First-principles data

Formula; Symmetry; Case; Method; Remark; Result; experiment
W2IrB6; Cmcm; double counting: fixed, kelvin: 600, wavelength: 633; r2SCAN+DMFT at 600 K with a fixed double counting; -; "paramagnet's gap in DMFT's optics 0.0 eV; reflectance at 633 nm by DMFT 45 %; absorption coefficient at 633 nm by DMFT 46.6 per μm; weight of the conductivity under 0.5 eV by DMFT, as a share of the bands' 95 %; solar absorptance of a metal's flat surface by DMFT 52 %; daylight transmittance of a metal's 10 nm film by DMFT 25 %"; -
La2AcTaNb2O12; Cc; -; r²SCAN; -; volume 13.9 Å³ per atom; -
NaIn2GaSe3; Pnnm; -; HSE06+D3; -; calculated band gap 1.37 eV; -
vanadium(IV) telluride; C2/m; -; r2SCAN+rVV10; -; volume 26.0 Å³ per atom; volume 24.47 Å³/atom (diffraction)
PtB; P63/mmc; (11-22) surface; r²SCAN; -; surface energy 0.79 J/m²; -
(110) half-Heusler MnIrSn surface; -; -; r²SCAN; -; work function 4.44 eV; -
GdBiFe2O6; Pmc2_1; -; r²SCAN; the magnetic order is undecided; "largest atomic moment 6.86 μB; magnetisation 0.00 T; lead of parallel spins over the best other order -183 meV per magnetic atom"; -
GaAsSe; R-3m; temperature: 600, bands: hse06, carriers: electrons, doping: 19; strained cells' levels (r2SCAN, without spin-orbit coupling); -; electrons' deformation potential 3.3 eV; -
MgNiBe4; F-43m; -; r²SCAN; -; energy of formation -0.18 eV per atom; -
Y4NiN3; Cmcm; spin-orbit: if heavy; r²SCAN; -; resistivity at 300 K of a square wire 8 nm wide in r2SCAN, with any correction for spin-orbit coupling 30.8 μΩ cm; -
Be2B2O5; C2; -; r²SCAN; -; energy of formation -2.65 eV per atom; -
CaLaO(O2)F; Cm; -; r²SCAN; -; "density 4.61 g/cm³; energy above competing phases 168 meV/atom; cohesive energy 5.57 eV/atom"; -
(103) NdNi2Si2 surface; I4/mmm; without spin polarization; GGA-PBEsol; -; work function 3.99 eV; -
BaCaYInTe4; P2/m; -; HSE06; -; calculated band gap 1.31 eV; -
(110) SrAcGaTiO6 surface; F-43m; -; r²SCAN; -; surface energy 1.39 J/m²; -
K3Tc4O12; P4/mmm; -; r2SCAN+rVV10; -; energy of formation -1.78 eV per atom; -